Experimentally, CoTiO3 (R-3) has a volume of 10.31 Å³/atom (diffraction). rhombohedral CoTiO3 (space group R-3) was studied in r2SCAN meta-GGA, where its volume equals 10.2 A^3/atom.
monoclinic Ca7Ge3N2 (space group C2/m) was studied in r2SCAN meta-GGA, where its volume equals 22.4 A^3/atom.
Within r2SCAN meta-GGA, orthorhombic CeCoGe2 (space group Cmcm) is found to have a volume of 18.5 A^3/atom.
Within HSE06 hybrid DFT, CaNbO4 (space group P21/c) is found to have a volume of 12.6 A^3/atom.
orthorhombic Y3HfN4 (space group Cmmm) was studied in r2SCAN meta-GGA, where its volume equals 13.7 A^3/atom.
Within r2SCAN meta-GGA, ScZrPt6 (space group P63/mmc) is found to have a volume of 16.1 A^3/atom.
tetragonal Nb4CoSi (space group I422) was studied in r2SCAN meta-GGA, where its volume equals 15.9 A^3/atom.
Within r2SCAN meta-GGA, tetragonal CsAu3Pb4 (space group P4/mmm) is found to have a volume of 29.5 A^3/atom.
Measurements on BaSn3 (P63/mmc) find a volume of 30.93 Å³/atom (120 K, diffraction). hexagonal BaSn3 (space group P6_3/mmc) was studied in r2SCAN meta-GGA, where its volume equals 32.3 A^3/atom.
Within r²SCAN+rVV10, CuCd2InSe4 (space group Cm) is found to have a volume of 26.2 A^3/atom.
La5NiPb3 (space group P63/mcm) was studied in r2SCAN meta-GGA, where its volume equals 32.2 A^3/atom.
monoclinic Ti5NbC3 (space group C2/m) was studied in r2SCAN meta-GGA, where its volume equals 13.3 A^3/atom.
Mn2Co4GaGe (space group R-3m) was studied in r2SCAN meta-GGA, where its volume equals 11.4 A^3/atom.
Within r2SCAN meta-GGA, cubic Ni3Zn (space group Pm-3m) is found to have a volume of 11.0 A^3/atom.
Within r²SCAN+rVV10, orthorhombic Sc4SbS2 (space group Cmcm) is found to have a volume of 20.2 A^3/atom.
Within r2SCAN meta-GGA, ilmenite CdSnO3 is found to have a volume of 13.0 A^3/atom.